crystal	space group	system	functional	remark	WF [eV]	observed
AlB2-type YB2	P6/mmm	(11-20) surface, 9.8 Å film	PBEsol	-	3.04	-
monoclinic HfVSe2Te2	Pm	two-dimensional (2D) nanosheet, 1L nanosheet	PBE+D3(BJ)	doubtful	5.08	-
SnSi3	Pmma	(001) surface, 11.4 Å film, hydrogen-capped	revPBE	-	3.84	-
WSiGe	Pmmn	(010) surface, 8.1 Å film	r²SCAN	-	4.54	-
BaCu2As2	-	(101) slab, ~8 Å thick, indexed on the ordered crystal's axes	PBEsol	-	4.41	-
AuGa2	-	(111) slab, approximately 14 Å thick, with Sb on the outermost Ga sites	PW91	-	4.32	-
cubic Au (gold)	Im-3m	(110) facet, 11.5 Å thick layer	r²SCAN	-	5.08	Au (fcc, (110) 1x2 reconstructed, Fm-3m): work function 5.28 eV ((110) face, UPS secondary electron cut-off)
trigonal TiSiC2	P3m1	(11-20) facet, 4.8 Å thick layer	PBE	-	4.17	-
TaC (tantalum monocarbide)	-	(110) slab, roughly 10 angstroms thick	WC	-	4.04	-
rhombohedral NiAl (nickel monoaluminide)	R-3m	(11-20) facet, 6.8 Å thick layer	PBEsol	-	4.40	NiAl (CsCl structure (B2), Pm-3m): work function 4.81 eV ((110) face, photoemission low-energy cutoff)
fcc hafnium	-	(110) facet, 18.7 Å thick layer	optB86b-vdW	-	3.52	Hf (P63/mmc): work function 3.9 eV (commercially pure, 0.2-3% Zr)
hexagonal TaSe2 (tantalum diselenide)	P63/mmc	two-dimensional (2D) nanosheet, 1L nanosheet	r²SCAN	-	5.50	TaSe2 (P63/mmc): work function 5.5 eV (film, 4 layers, in-situ ultraviolet photoemission)
orthorhombic Cs2Ni3Se4	Fmmm	(110) facet, 8.1 Å thick layer	PBE	-	3.65	-
rhombohedral PdNiSi4	R-3m	(11-20) facet, 3.9 Å thick layer	PBE	-	4.36	-
hcp Ru	P63/mmc	(10-10) surface, 7.0 Å film	PBEsol	-	4.95	work function 4.6 eV (single crystal, (10-10) face, recommended from several methods)
YInN2	P4/mmm	(110) surface, 4.8 Å film	PBEsol	-	3.65	-